formula	symmetry	method	bulk modulus [GPa]	experiment
orthorhombic ordered Mg0.5Zn0.5O	Pmn21	DFT-PBE	121	-
nickel	-	DFT-PBEsol	227	bulk modulus = 186 GPa (300 K)
orthorhombic ordered In0.6Ga0.4Sb0.6As0.4	Imm2	PET-OMAD-S (machine-learned potential)	48	-
hcp iridium	P63/mmc	PET-OMat-S (machine-learned potential)	335	Ir (Fm-3m): bulk modulus = 326 GPa (powder, synchrotron XRD in diamond anvil cell)
KLiS	P63/mmc	DFT-PBEsol	29	-
trigonal Ga2InSbAs2	P3m1	DFT-PBE	50	-
trigonal CdPb2SeTe2	P-3m1	PET-OMat-S (machine-learned potential)	43	-
tetragonal ZnCd2Te3	I-4m2	DFT-r2SCAN	43	-
HgZnS2	P3m1	PET-OMat-S (machine-learned potential)	58	-
MnFeCoNi	P2/m	MACE-MPA-0 (machine-learned potential)	147	-
Sc3InN4	R-3m	PET-MAD-S 1.6 (machine-learned potential)	195	-
trigonal Zn2CdMg3Se6	P3m1	DFT-PBE	48	-
orthorhombic PbAlCu6	Pmm2	PET-OMAD-S (machine-learned potential)	111	-
TaHfC	P3m1	MACE-MPA-0 (machine-learned potential)	180	-
hexagonal W5Ge3	P63/mcm	DFT-PBEsol	253	-
orthorhombic Zn2HgSe3	Immm	PBE+D3	72	-